Calculated properties

rock-salt TiC (Fm-3m) was studied in HSE06, where its B_0 equals 277 GPa. Measurements on it find a bulk modulus of 242.2 GPa (NaCl structure, from elastic constants).
Within HSE06, BiO(IO₃) (Pca2₁) is found to have a cell volume per atom of 15 A^3/atom. In experiments on it, the volume is 14.96 Å³/atom (296 K, diffraction).
Within revTPSS, orthorhombic FeSi₂ is found to have a cell volume per atom of 12 A^3/atom. In the lab, it shows a volume of 12.54 Å³/atom (diffraction).
PrPt₂ (Fd-3m) was studied in PET-OMat (a learned potential that was trained on PBE), at its own relaxed structure and not DFT's, where its cell volume per atom equals 20 A^3/atom. In experiments on it, the volume is 19.09 Å³/atom (diffraction).
chalcopyrite AgAlTe₂ was studied in BEEF-vdW, where its cell volume per atom equals 32 A^3/atom. Experiment gives it a volume of 29.31 Å³/atom (diffraction).
Within HSE06, tetragonal TlInTe₂ is found to have a ΔH_f of -0.5 eV/atom.
Within B3LYP, Ba2BiInSe5 (Cmc21) is found to have a calculated E_g^dir of 2.37 eV.
Within B3LYP, rhombohedral SbI₃ (R-3) (remark: it relaxed far from the starting structure) is found to have a calculated band gap of 3.8 eV. In experiments on it, the band gap is 2.1 eV (single crystal, 295 K, optical absorption).
Within rev-vdW-DF2, Li₂In₂GeSe₆ (Cc) is found to have a ΔH_f of -0.7 eV/atom.
senarmontite (Sb₂O₃) was studied in PET-MAD (a learned potential that was trained on r2SCAN), at its own relaxed structure and not DFT's, where its cell volume per atom equals 18 A^3/atom. Measurements on it find a volume of 17.10 Å³/atom (diffraction).
Within r2SCANh, PdPb₂ (I4/mcm) is found to have a T_D of 146 K. In experiments on it, the Debye temperature is 147 K (single crystal, calorimetric, normal-state low-temperature specific heat).
Within r²SCAN, rutile MgF2 (P42/mnm) is found to have an ε_∞ of 1.92. Experimentally, it has an electronic permittivity of 1.91 (rutile).
Within GGA-PBE, AgAuTe₄ (P2/c) is found to have a unit-cell edge length a of 9.061 Å, a unit cell dimension b of 4.575 Å, a c-axis lattice parameter of 10.279 Å and a lattice angle β of 123.97 deg. As measured, it has b = 4.478 Å (X-ray structure refinement, on the paper's own axes).
Within PBE0, rutile-type NiF₂ is found to have a unit-cell edge length a of 4.675 Å and a c-axis lattice parameter of 3.081 Å. As measured, it has a = 4.65, c = 3.083 Å (rutile).
Within GGA-PBE, SrGa₂S₄ (Fddd) is found to have a ΔH_f of -1.2 eV/atom.
Within B3LYP, orthorhombic ZnSb (Pbca) is found to have a unit-cell edge length a of 6.406 Å, a unit cell dimension b of 7.892 Å and a c-axis lattice parameter of 8.327 Å. Experiment gives ZnSb (Pbca) a = 6.205, b = 7.746, c = 8.103 Å (orthorhombic ZnSb, 300 K, powder XRD, on the paper's own axes).
B2 NiAl (Pm-3m) was studied in rVV10, where its B_0 equals 161 GPa. Experiment gives it a bulk modulus of 158 GPa.
TiAl3-type VPt₃ was studied in LAK, where its site-resolved spin magnetic moment of V equals 1.52 μ_B and its site-resolved spin magnetic moment of Pt equals 0.13 μ_B. In experiments on VPt3 (phase not stated), the ordered moment is 1 μB (for V, 1.7 K, atomically ordered).
β-Ga₂Se₃ (structure relaxed at the r²SCAN level) was studied in an optimally tuned hybrid with spin-orbit coupling, where its calculated E_g^dir equals 2.49 eV. Measurements on it find a band gap of 1.98 eV (β, 300 K, electrical).
Within revPBE+D3, alpha-BiB₃O₆ is found to have an ε_∞ of 3.60. Experimentally, it has an electronic permittivity of 2.9 (monoclinic, single crystal, along b, 300 K, polarized IR reflectivity).
Cs₂CuCl₄ (Pnma) was studied in AM05, where its calculated E_g^dir equals 0.45 eV.
Bi₂Ge₃O₉ (P6₃/m) was studied in r2SCAN0, where its unit-cell edge length a equals 6.992 Å and its c-axis lattice parameter equals 9.822 Å. Experiment gives it a = 7.006, c = 9.786 Å (diffraction).
vacancy-ordered double perovskite Rb₂SnBr₆ (geometry: r2SCAN-rVV10) was studied in an optimally tuned hybrid with spin-orbit coupling, where its calculated E_g^dir equals 3.51 eV.
Within revPBE, EuF2 (Fm-3m) is found to have a cell volume per atom of 18 A^3/atom. When it is measured, the volume is 16.23 Å³/atom (diffraction).
Within vdW-DF2, cubic BaZrO₃ (Pm-3m) is found to have a ΔH_f of -3.7 eV/atom. Experiment gives it a formation enthalpy of -1780 kJ/mol, or -3.689 eV/atom (298 K, Barin's thermochemical tables).
cooperite (PtS) was studied in PET-OMat (a learned potential that was trained on PBE), at its own relaxed structure and not DFT's, where its ΔH_f equals -0.4 eV/atom. Experiment gives it a formation enthalpy of -81.6 kJ/mol, or -0.423 eV/atom (cooperite).
Within HSE06+D3, bcc Ta is found to have a cell volume per atom of 17 A^3/atom. When it is measured, the volume is 18.06 Å³/atom (diffraction).
Within rev-vdW-DF2, Fe₄O₅ (Cmcm) is found to have a site-resolved spin magnetic moment of Fe of 3.43 μ_B and a site-resolved spin magnetic moment of O of 0.20 μ_B.
Within optB86b-vdW, LaNi (Cmcm) is found to have a cell volume per atom of 22 A^3/atom.
CsCl-type HoRh was studied in SCAN, where its ΔH_f equals -1.0 eV/atom. As measured, HoRh (Pm-3m) has a formation enthalpy of -174 kJ/mol (298 K, high temperature calorimetry).
Within G0W0@r2SCAN, plus r2SCAN's shift by spin-orbit coupling, Sr2ZnSn2OS6 (P-421m) (on the r2SCAN structure) is found to have a calculated E_g^dir of 3.77 eV. In experiments on Sr2ZnSn2OS6 (P-421m), the band gap is 3.52 eV.
Within OFR2, kalininite (ZnCr₂S₄) (remark: in its own antiferromagnetic order) is found to have a net magnetic moment μ of 0.0 Bohr magnetons per atom. When it is measured, the saturation moment per atom is 0.8571 μB (single crystal, in a saturating field, 1.5 K, pulsed-field magnetisation).